Ga₃Al₃Sb₄As₂ (space group Pmm2, no. 25) by PET-OMat-S (machine-learned potential) -> compression modulus 51 GPa
PdS2 (space group P63/mmc) by PBE+D3(BJ) -> theoretical density 4.686 g cm⁻³, avg. NN distance r_NN 2.228 Å, lattice constant a 3.860 Å, unit cell dimension c 9.368 Å, minimum Pd–neighbor distance d_min 2.466 Å; vs expt.: PdS2 (Pbca): density 4.75 g/cm³
BaSrF₄ (space group P4/mmm, no. 123) by PBEsol -> volume per atom 17.8 Å3/atom
GaAl₃O₆ (space group R3̄, no. 148), R-3 order with 12% unlike pairs by PBE -> theoretical band gap E_g 4.55 eV; vs expt.: GaAl3O6 (alloy, R-3c): band gap 7.88 eV (film, XPS energy-loss onset)
AuZn (space group Pm3̄m, no. 221), on the lattice of MnZn by PBE -> electronic density of states near the Fermi level (within about 0.4 eV) 0.218 states/eV per atom
AuCuCd₂Pb₂ (space group F222, no. 22), -3% uniaxial strain along [001] by PET-OMAD-S (machine-learned potential) -> E(ε) − E(0) 2.585 meV/atom, uniaxial stress (tension positive) -1.308 GPa
TiZn (space group R3̄m, no. 166) by PW91 -> volume per atom 15.9 Å3/atom
Sr₂ZrTiO₆ (space group P4mm, no. 99) by SevenNet-l3i5 (machine-learned potential) -> volume per atom 13.7 Å3/atom